Crystal & Symmetry & Case & Functional & Remark & Result & experimental value \\
\hline
(11$\bar{2}$0) ordered Cd$_{0.5}$Zn$_{0.5}$O surface & P3m1 & slab thickness = 6.7 Å & DFT-PBEsol & - & electron affinity (EA) 4.94 eV & - \\
Ga4CO4 & Cmc21 & - & DFT-PBEsol & - & volume 13.6 A^3/atom & - \\
(100) beta-Ga$_2$O$_3$ surface & - & slab thickness = 17.9 Å & PW91 & - & calculated E$_{gap}$ 2.28 eV & bulk Ga2O3 (β, C2/m): optical gap = 4.7 eV (single crystal, (100) face, UV transmission) \\
TiSnS$_2$Se$_2$ & Pm & - & optB88-vdW & - & calculated E$_{gap}$ 0.00 eV & - \\
3R-YCuO$_2$ & - & point defect Mg$_\text{Cu}$, 1 out of 7 & PET-OMat-S (machine-learned potential) & - & ΔE$_{sub}$ -1.51 eV & - \\
(110) ordered AlP$_{0.5}$As$_{0.5}$ surface & Pmn2$_1$ & slab thickness = 3.4 Å & DFT-PBE & doubtful: it includes the strain energy of another functional's geometry & E$_{surf}$ 0.62 J/m^2 & - \\
Na2TaNbO6 & R3 & - & SevenNet-l3i5 (machine-learned potential) & - & B$_0$ 109 GPa & - \\
(10$\bar{1}$0) hexagonal Pd$_2$Si surface & - & slab thickness = 5.7 Å & DFT-PBE & - & mean NN distance 2.407 Å; film thickness measured between the outermost atomic centers 4.208 Å; shortest nearest-neighbor distance 2.391 Å & - \\
IrO$_2$ & - & thin film exposing the (001) face, thickness ~10 Å, Sn replacing the outermost Ir atoms & DFT-PBEsol & - & WF 4.76 eV & - \\
(11$\bar{2}$0) wurtzite BP surface & - & slab thickness = 7.9 Å & PBE+D3(BJ) & - & electron affinity (EA) 4.57 eV & - \\
(11$\bar{2}$0) Ta$_2$Nb$_2$C$_3$ surface & R3m & slab thickness = 7.8 Å & DFT-r2SCAN & doubtful: it includes the strain energy of another functional's geometry & E$_{surf}$ 3.47 J/m^2 & - \\
GeAsSe & - & neutral point defect Vac$_\text{As}$ in a sheet, 24-atom host supercell & DFT-r2SCAN & doubtful & WF 4.74 eV & - \\
Sn$_3$S$_2$Se$_4$ & P3m1 & point defect Cl$_\text{Se}$ (site 4 of 4), 1 out of 16 & PBE+D3(BJ) & doubtful & ΔE$_{sub}$ -0.79 eV & - \\
In2Al2P3As & Pmm2 & - & DFT-PBE & - & volumetric mass density 3.885 g/cm^3; mean NN distance 2.454 Å; a-axis length 4.075 Å; unit-cell parameter b 8.181 Å; cell length c 5.787 Å; average distance between In and its 4 nearest neighbours 2.581 Å & - \\
(111) fcc Co surface & - & slab thickness = 8.1 Å & DFT (LDA) & - & density of states N(E) averaged over approximately E$_F$ ± 0.2 eV 0.856 states/eV per atom; spin polarization near the Fermi level -62.58 %; largest local magnetic moment (spin contribution) 1.715 μB & - \\
(10$\bar{1}$0) Rb$_2$SnF$_6$ surface & P$\bar{3}$m1 & slab thickness = 10.7 Å & DFT-PBE & - & IP 7.44 eV & - \\
Si$_2$CN$_4$ & Aea2 & - & HSE06@PBE & - & calculated E$_{gap}$ 5.75 eV & - \\
Ti$_2$Cu & I4/mmm & - & DFT-PBEsol & - & formation energy -0.12 eV per atom & formation enthalpy = -24.6 kJ/mol (calorimetry) \\
(100) BaHCl surface & P4/nmm & slab thickness = 11.1 Å & PBE+D3 & - & electron affinity (EA) 1.28 eV & - \\
In4Br3Cl & Cm & - & revTPSS & - & electron effective mass m* 0.24 m_e & - \\
Si$_2$CGe & Pm & neutral point defect Vac$_\text{Ge}$ (site 2 of 2), 32-atom host supercell & DFT-PBE & - & density of states N(E) averaged over approximately E$_F$ ± 0.4 eV 0.194 states/eV per atom & - \\
(010) InGa$_2$Al$_2$As$_5$ surface & Cm & slab thickness = 4.1 Å & DFT-PBE & - & calculated E$_{gap}$ 1.75 eV & - \\
IrPtSi2 & P21/m & (010) surface, 3.6 Å film & DFT-r2SCAN & - & WF 4.81 eV & - \\
NiFe & P4/nmm & - & DFT (LDA) & - & density of states N(E) averaged over approximately E$_F$ ± 0.2 eV 0.950 states/eV per atom; mean magnitude of the group velocity on the Fermi surface 2.950 10⁵ m/s; spin polarization near the Fermi level -37.65 %; largest local magnetic moment (spin contribution) 2.468 μB & Fe0.5Ni0.5 (alloy, Fm-3m): ordered moment = 2.54 μB (single crystal, for Fe, 300 K, disordered, neutron scattering) \\